DFT results

- double perovskite Ca$_{2}$FeTaO$_{6}$: DFT-HSE06 ε$_{∞}$ 4.52, refractive index (RI) 2.13, birefringence magnitude 0.014, optical reflectivity at photon energies below E$_{g}$ 0.130, electronic polarisability 15.1 Å³ per formula unit
- tetragonal germanium(IV) oxide (GeO$_{2}$) (I-4m2, No. 119): DFT-HSE06 ε$_{∞}$ 2.41, refractive index (RI) 1.55, birefringence magnitude 0.002, optical reflectivity at photon energies below E$_{g}$ 0.047, electronic polarisability 3.92 Å³ per formula unit [lab value: GeO2 (P42/mnm): electronic permittivity = 4.4 (along c); GeO2 (amorphous): refractive index = 1.606 (fused); GeO2 (hexagonal, P3121): size of the birefringence = 0.04]
- cubic calcium difluoride: DFT-r2SCAN ε$_{∞}$ 2.19, ionic contribution to the dielectric constant 5.02, refractive index (RI) 1.48, birefringence magnitude 0.000, optical reflectivity at photon energies below E$_{g}$ 0.038, electronic polarisability 2.73 Å³ per formula unit [lab value: electronic permittivity = 2.056 (at visible frequencies), refractive index = 1.4 (approximate); CaF2 (Fm-3m): size of the birefringence = 0.0025 (evaporated film, from columnar microstructure, optic axis normal to film)]
- monoclinic SrVF$_{7}$ (P2$_{1}$/m, No. 11): DFT-r2SCAN ε$_{∞}$ 2.80, ionic contribution to the dielectric constant 7.90, refractive index (RI) 1.67, birefringence magnitude 0.056, optical reflectivity at photon energies below E$_{g}$ 0.063, electronic polarisability 9.85 Å³ per formula unit